LDA run on zinc-blende gallium antimonide finished: volume = 27.7 Å³/atom
MACE-MPA-0 (machine-learned potential) run on ReCrO₄ in No. 71 finished: volume = 10.8 Å³/atom; vs experimental value: ReCrO4 (C2/m): volume = 10.23 Å³/atom (diffraction)
PBEsol run on NaOs₂O₆ in No. 227 finished: volume = 14.1 Å³/atom
revPBE run on MgO (magnesium oxide) in No. 225 finished: volume = 9.8 Å³/atom; vs experimental value: volume = 9.35 Å³/atom (300 K, diffraction)
LDA run on GaAl₂AsSb₂ in No. 156, -2.25% (0001) biaxial strain finished: volume = 25.3 Å³/atom
LDA run on ZrNbN2 in P-6m2, +4.5% uniaxial strain along [11-20] finished: volume = 11.1 Å³/atom
PBE run on Zn₂SSe in No. 156, +1% axial strain in the [112̄0] direction finished: volume = 22.0 Å³/atom
PBE run on LiMn₂S₄ in No. 227, -1.5% axial strain in the [110] direction finished: volume = 17.0 Å³/atom